Computed values

Formula, Space group, System, Functional, Remark, Calculated band gap [eV], experimental value
W3MoS8, P-6m2, -1.2% uniaxial strain along [0001], B3LYP, -, 1.75, "Mo0.25W0.75S2 (alloy, P63/mmc): band gap 2.27 eV (1 layer, 300 K, scanning tunnelling spectroscopy)"
Mo3Te3Tl, P63/m, -2.4% strain applied along the [0001] axis, DFT-PBE, -, 0.00, -
SSeTi, -, 2D form, PBEsol+SOC, -, 0.34, -
AlGaSb2, P3m1, -, PBE0@PBE, -, 1.58, -
BaCaO6Ti2, Pm, -, hybrid DFT (HSE06), -, 3.57, -
CdMg2S4Zn, I-42m, (001) in-plane biaxial strain of +1.2%, DFT (LDA), -, 2.03, -
CrN5Nb4, I4/mmm, -, optB86b-vdW, not the ground state, 0.00, -
hcp Ag, P63/mmc, +1.5% biaxial strain in the (11-20) plane, DFT (LDA), -, 0.00, "unstrained Ag (Fm-3m): band gap 0 eV (a metal, no gap)"
Ag2BiCu, P3m1, -, RPBE, -, 0.00, -
Ag2AuBi2, Cmce, "+2.4% equibiaxial strain in (100), other strain components zero", DFT (r2SCAN), -, 0.00, -
InN3ScY, P3m1, -, GW (G0W0@PBE), -, 1.99, -
C2GePb3, P63mc, -, DFT (r2SCAN), -, 0.00, -
Al2HfO6Pb, Imm2, -, DFT-PBE, -, 3.12, -
Cl6Cs4Pb, R-3c, "-2.4% equibiaxial strain in (11-20), other strain components zero", DFT-PBE, -, 4.14, "unstrained Cl6Cs4Pb (R-3c): optical gap 4.32 eV (polycrystal, optical absorption)"
SnSiO4, C2221, +2.4% uniaxial strain along [100], HSE06@PBE, -, 4.72, -
3C-CSi, F-43m, (001) in-plane biaxial strain of -2%, PBE+D3(BJ), -, 1.14, "unstrained CSi (cubic, F-43m): band gap 2.39 eV (300 K)"
HgPbSeTe, P4/mmm, -, DFT-PBE, -, 0.00, -
Ag2PdSn, Pm, -1.5% biaxial strain in the (100) plane, DFT-PBEsol, -, 0.00, -
In2N3Y, P-3m1, -, HSE03, -, 1.54, -
As5Ga5InP, Cm, -, HSE06@PBE, -, 0.80, -
Sc2Ga2AlN5, I4mm, -, mBJ, -, 1.36, -
Cd2SSe, P3m1, -, PBE+D3(BJ), -, 0.60, -
zircon-type AsO4Y, I41/amd, -0.8% strain applied along the [100] axis, PBE0@PBE, -, 6.42, -
BaPt5, P6/mmm, (11-20) in-plane biaxial strain of +0.5%, AM05, -, 0.00, -